Simulation summary

r2SCAN predicts that ZrNbN2 [P-6m2, no. 187] has a calculated E_g of 0.00 eV.
revPBE+D3(BJ) gives antifluorite Li2S (+2.4% equibiaxial strain in (110)) a calculated E_g of 3.67 eV.
LDA gives WCrN2 [R-3m, no. 166] (lattice parameters set to CrNbN2 values) an electronic density of states near the Fermi level (within about 0.2 eV) of 0.692 states/eV per atom, a mean Fermi speed of 4.427 10⁵ m/s, a spin polarization P close to the Fermi level of 4.48 % and a maximum local spin moment of 1.915 μB.
LDA gives ordered W0.5Mo0.5S0.5Se1.5 [P3m1, no. 156] (+1.6% [11-20] uniaxial strain) a calculated E_g of 0.38 eV.
PBE predicts that W4GeSi7 [Pm] (-1.6% biaxial strain in the (001) plane) has a unit cell dimension a of 4.501 angstrom, a unit-cell edge length b of 4.517 angstrom, a c of 7.992 angstrom, a density of 10.27 g cm⁻³, a ⟨d_NN⟩ of 2.592 angstrom and a minimum first-shell coordination distance d_min of Ge of 2.624 angstrom.
LDA predicts that AgSbF2Br2 [P4mm] (remark: doubtful: it relaxed to a cell whose proportions differ from the given one's by over 8%) has a V/N of 18.1 Å³ per atom.
PBEsol predicts that AgNaCl2 [P4/mmm, no. 123] ((110) in-plane biaxial strain of +2.4%, no out-of-plane cell relaxation) has a lowest optical phonon frequency at Γ (imaginary shown as negative) of 47.47 cm-1, an average high-frequency dielectric constant of 3.899 and a n_avg (long-wavelength limit, mean over directions) of 1.974.
PET-MAD-S 1.6 (machine-learned potential) predicts that CsCl-type AlRu ((111) in-plane biaxial strain of +1.5%, no out-of-plane cell relaxation) (remark: without LO-TO splitting) has a highest optical phonon frequency at Γ of 315 cm-1.
PBE0@PBE predicts that GaAlPSb [Pmm2] (+6.75% shear strain between [010] and [001]) (remark: doubtful: the step to a band edge, which was taken from another method's bands, may not hold here) has a calculated minimum direct energy gap of 1.536 eV.
rSCAN predicts that ordered TaSi0.5Ge0.5 [Pmmm, no. 47] (pressurized to 1.5 GPa) has an electronic density of states near the Fermi level (within about 0.2 eV) of 0.404 states/eV per atom and a mean Fermi speed of 8.190 10⁵ m/s.
PBE predicts that NiCoSi2 [Pmc2_1, no. 26] (+3% equibiaxial strain in (010)) has a first-shell Si bond distance (max.) of 2.695 angstrom and an ε_zz (z normal to the (010) plane) of -2.539 %.
PBEsol predicts that CoFeB2 [Pmn2_1, no. 31] has an electronic density of states near the Fermi level (within about 0.2 eV) of 0.631 states/eV per atom, a spin polarization P close to the Fermi level of -68.69 % and a maximum local spin moment of 1.109 μB.
r2SCAN+D3(BJ) gives BiAlSr2O6 [Fm-3m, no. 225] (pressurized to 6 GPa) (remark: doubtful) a hole effective mass (harmonic mean over directions) of 0.973 m₀.
PBEsol predicts that ordered Ta1.5Nb0.5O5 [Amm2, no. 38] has a first-shell Ta bond distance (max.) of 1.987 angstrom.
PBE predicts that MgZnF4 [I41/amd] (at 7.5 GPa) has a unit cell dimension a of 4.939 angstrom, a c of 9.875 angstrom, a density of 4.569 g cm⁻³, a ⟨d_NN⟩ of 2.130 angstrom, a minimum first-shell coordination distance d_min of F of 2.126 angstrom and a first-shell F bond distance (max.) of 2.511 angstrom.
r2SCAN predicts that ordered Mg0.4Zn0.6O [Cm, no. 8] (-2.4% equibiaxial strain in (001)) has an energy relative to the unstrained structure of 6.670 meV atom⁻¹ and an average in-plane normal stress (+ tensile, − compressive) of -3.745 GPa.
r2SCAN predicts that Ag2S [P43212] has a maximum zone-centre vibrational frequency of the computational cell of 266.0 cm-1.
PBE predicts that ordered Co2Hf0.5Zr0.5Si2 [Cmmm, no. 65] (pressurized to 10 GPa) has a calculated E_g of 0.00 eV.
r2SCAN predicts that GaAs [R-3m, no. 166] (lattice parameters set to GaP values) has a lowest optical phonon frequency at Γ (imaginary shown as negative) of 44.84 cm-1.
PET-OMat-S (machine-learned potential) predicts that LaAu3GeAl [P2/m] has an E_f of -0.57 eV per atom.
HSE03 gives Al2Sc2InYN6 [C2, no. 5] (+1.6% [010] uniaxial strain) a calculated minimum direct energy gap of 2.904 eV.
r2SCAN gives La2BiAlO6 [C2/m] a density of 7.365 g cm⁻³, a ⟨d_NN⟩ of 2.061 angstrom, a unit cell dimension a of 9.861 angstrom, a unit-cell edge length b of 5.692 angstrom, a c of 5.810 angstrom and a lattice angle β of the conventional cell of 122.5 deg.
PBEsol gives AlInO3 [R3, no. 146] (+2.25% equibiaxial strain in (0001)) an electron effective mass m* of 0.25 m₀.
mBJ predicts that Mg4Se3Te [P3m1] has a calculated minimum direct energy gap of 2.886 eV.
MEAM (force field) predicts that fluorite-type PtAl2 [Fm-3m] has a V/N of 17.6 Å³ per atom. In experiments on PtAl2 (Fm-3m), the volume is 17.20 Å³/atom (diffraction).
TPSS gives AlCNi3 [Pm-3m] (on the lattice of MgCNi3) an electronic density of states near the Fermi level (within about 0.2 eV) of 0.435 states/eV per atom and a maximum local spin moment of 0.000 μB.
PET-OMat-S (machine-learned potential) predicts that ordered NaCaAs0.5Sb0.5 [P4mm, no. 99] has a lowest optical phonon frequency at Γ (imaginary shown as negative) of -53.80 cm-1.
RPBE predicts that MgGeN2 [P3m1, no. 156] (remark: doubtful) has a c44 of 51.59 GPa, a Poisson's ratio (Voigt–Reuss–Hill average) of 0.268, a longitudinal sound speed in the polycrystalline material of 6.909 km/s, a transverse elastic wave velocity in the polycrystal of 3.887 km/s and a Θ_D (elastic) of 548.8 K.
PET-OMat-S (machine-learned potential) gives ordered In0.5Ga0.5P0.5Sb0.5 [R3m, no. 160] (-1.6% [0001] uniaxial strain) a V/N of 28.3 Å³ per atom.
r2SCAN predicts that Nb3Hf3CN5 [P4mm, no. 99] has a V/N of 11.4 Å³ per atom.
LDA predicts that cubic TlCsCl3 [Fm-3m, no. 225] (+3% [111] uniaxial strain) has a unit cell dimension a of 10.83 angstrom, a density of 4.649 g cm⁻³, a ⟨d_NN⟩ of 2.831 angstrom and an average transverse strain of -1.308 %.
PBE predicts that VTaO5 [Pm, no. 6] has a V/N of 12.9 Å³ per atom. Measurements on VTaO5 (Pnma) find a volume of 16.19 Å³/atom (diffraction).